DFT results

crystal & space group & system & functional & remark & result & measured \\
\hline
trigonal Pb$_{3}$Sn$_{3}$S$_{4}$Se$_{2}$ & P3m1 & - & CAM-B3LYP & doubtful: it relaxed to a cell whose proportions differ from the given one's by over 8% & calculated energy gap 3.1 eV & - \\
tetragonal Ti$_{2}$CuAl$_{2}$ & I4mm & (001)-plane biaxial strain: +2%, cell clamped out of plane & PBEsol & - & calculated energy gap 0.0 eV & - \\
trigonal Pt$_{2}$Ni$_{3}$Si$_{4}$ & P3m1 & - & PET-OMat-S (machine-learned potential) & - & formation energy per atom -0.4 eV atom⁻¹ & - \\
Ru3CoCu6Al2 & Cm & +4.5% uniaxial strain along [010] & HSE06 & - & mean density of states in a window of roughly ±0.4 eV centred on E$_{F}$ 0.349 states/eV per atom; spin polarization near the Fermi level -18.76 %; highest spin magnetic moment among all atomic sites 2.238 μ_B & - \\
orthorhombic ordered PdGe$_{0.5}$Si$_{0.5}$ & Pmma & - & SevenNet-l3i5 (machine-learned potential) & - & V/N 16 A^3/atom & - \\
rhombohedral MoAlO$_{2}$ & R$\bar{3}$m & - & PET-MAD-S 1.6 (machine-learned potential) & - & V/N 11 A^3/atom & - \\
rhombohedral KReBr$_{6}$ & R$\bar{3}$ & - & AM05 & - & mean density of states in a window of roughly ±0.2 eV centred on E$_{F}$ 0.614 states/eV per atom; spin polarization near the Fermi level 99.86 %; highest spin magnetic moment among all atomic sites 1.543 μ_B & - \\
tetragonal ordered PdIrSi$_{0.75}$Ge$_{0.25}$ & I4mm & - & optB88-vdW & - & mean density of states in a window of roughly ±0.4 eV centred on E$_{F}$ 0.555 states/eV per atom & - \\
cubic KBa$_{2}$O$_{6}$Br & Fm$\bar{3}$m & - & PBEsol & - & compression modulus 87 GPa & - \\
Cd4GeSiO8 & P2/m & +1.6% biaxial strain in the (010) plane & PBE0-1/3 & - & calculated energy gap 3.7 eV & - \\
rhombohedral CuNbO$_{3}$ & R$\bar{3}$ & - & r²SCAN & - & V/N 11 A^3/atom & CuNbO3 (C2/m): volume 13.54 Å³/atom (diffraction) \\
orthorhombic MoCo$_{5}$ & Cmmm & -3% (100) biaxial strain & r²SCAN & - & mean density of states in a window of roughly ±0.2 eV centred on E$_{F}$ 0.927 states/eV per atom; spin polarization near the Fermi level -31.22 %; highest spin magnetic moment among all atomic sites 1.714 μ_B; mean in-plane stress σ$_{∥}$ (positive = tensile) -8.647 GPa & - \\
triclinic Pd$_{2}$Au$_{5}$AgHg & P$\bar{1}$ & P$\bar{1}$-ordered, unlike-pair fraction 100% & r²SCAN & - & volumetric mass density 16.09 g/cc; ⟨d$_{NN}$⟩ 2.853 Å; a 5.035 Å; unit cell dimension b 7.655 Å; cell parameter along the c axis 8.729 Å & - \\
tetragonal SrO$_{2}$ & I4/mmm & - & LDA & - & V/N 13 A^3/atom & volume 13.76 Å³/atom (diffraction) \\
Au2ZnSnS4 & I-42m & - & r²SCAN & - & reflectivity R(λ = 589 nm) 24.15 %; real part of the complex refractive index at 589 nm 2.716; imaginary part of the refractive index at 589 nm 0.716; real part of the complex refractive index at 193 nm 2.169; imaginary part of the refractive index at 193 nm 1.575 & - \\
Li2ZnGeS4 & Ama2 & - & SevenNet-l3i5+D3(BJ) (machine-learned potential) & - & isotropic shear modulus μ (Hill approximation) 18.23 GPa; VRH Young's modulus 48.82 GPa; highest phonon frequency at q = 0 for the cell used in the calculation 464.3 cm-1; total-energy difference E − E(ordered I$\bar{4}$) 12.14 meV atom⁻¹; ν$_{VRH}$ 0.339; longitudinal wave speed c$_{L}$ in a polycrystal 4.996 km s⁻¹ & - \\
Ba4Cu2Au & P-1 & P-1 order & PBEsol & - & calculated energy gap 0.0 eV & - \\
ScPdSn & P-62m & +2% uniaxial strain along [0001] & AM05 & - & mean density of states in a window of roughly ±0.2 eV centred on E$_{F}$ 0.382 states/eV per atom & - \\
K2NiF4-type Rb$_{2}$ZnF$_{4}$ & - & - & SG4 & - & V/N 17 A^3/atom & - \\
rhombohedral Ga$_{2}$Al$_{2}$N$_{3}$P & R3m & - & r²SCAN & - & mean density of states in a window of roughly ±0.2 eV centred on E$_{F}$ 0.072 states/eV per atom & - \\
rhombohedral Y$_{2}$IrPd$_{3}$ & R$\bar{3}$m & under an applied pressure of 8 GPa & HISS & - & mean density of states in a window of roughly ±0.2 eV centred on E$_{F}$ 0.524 states/eV per atom & - \\
tetragonal Co$_{2}$PdSi$_{2}$ & P4/mbm & - & MACE-MPA-0 (machine-learned potential) & - & elastic constant C$_{44}$ 62.66 GPa; ν$_{VRH}$ 0.346; longitudinal wave speed c$_{L}$ in a polycrystal 6.002 km s⁻¹; transverse acoustic velocity v$_{T}$ in polycrystalline form 2.914 km s⁻¹; θ$_{D}$ from elastic constants 429.9 K & - \\
hexagonal Mg$_{3}$Ni$_{2}$PdGa$_{3}$ & P$\bar{6}$ & +1% uniaxial deformation along [11$\bar{2}$0] & PBEsol & doubtful & E$_{strain}$ 0.439 meV atom⁻¹ & - \\
orthorhombic Ag$_{3}$NbSe$_{2}$Te$_{2}$ & Fmm2 & - & HISS & - & conduction-band effective mass 0.73 m_e & - \\
In5GaAlP7 & R3m & -2.4% biaxial strain in the (0001) plane & PBEsol & - & V/N 23 A^3/atom & - \\
monoclinic Zn$_{2}$HgSe$_{2}$Te & Cm & - & WC & - & V/N 26 A^3/atom & - \\
orthorhombic Nb$_{5}$Cr & Cmmm & (001)-plane biaxial strain: +2%, cell clamped out of plane & r²SCAN & - & ⟨d$_{NN}$⟩ 2.711 Å; minimum first-shell distance around Nb 2.653 Å; longest Nb bond length in the first coordination shell 3.531 Å & - \\
monoclinic Sr$_{2}$RuFeSe$_{6}$ & C2/m & - & PBEsol & not the ground state & magnetic moment per atom 0.4 μ_B/atom & - \\
Sr2Cu2MgO2Se2 & I4/mmm & at 16 GPa & HSE06 & - & calculated energy gap 3.1 eV & - \\
Sc4RhCu2Al & R-3m & - & PET-OMat-S (machine-learned potential) & - & isotropic shear modulus μ (Hill approximation) 38.88 GPa; VRH Young's modulus 102.5 GPa; elastic constant C$_{11}$ 150.2 GPa; elastic constant C$_{12}$ 77.97 GPa; elastic constant C$_{13}$ 53.85 GPa; elastic constant C$_{33}$ 175.4 GPa & - \\
tetragonal Ir$_{4}$HgIn$_{3}$ & P4/mmm & - & MACE-MPA-0 (machine-learned potential) & doubtful: it relaxed to a cell whose proportions differ from the given one's by over 8% & wavenumber of the lowest-lying optical phonon at the Brillouin zone centre (negative if imaginary) 67.17 cm-1 & - \\
tetragonal Ta$_{3}$MnFe$_{2}$ & P4/mmm & - & PBEsol+SOC & - & largest absolute orbital contribution to an atom's magnetic moment 0.041 μ_B & - \\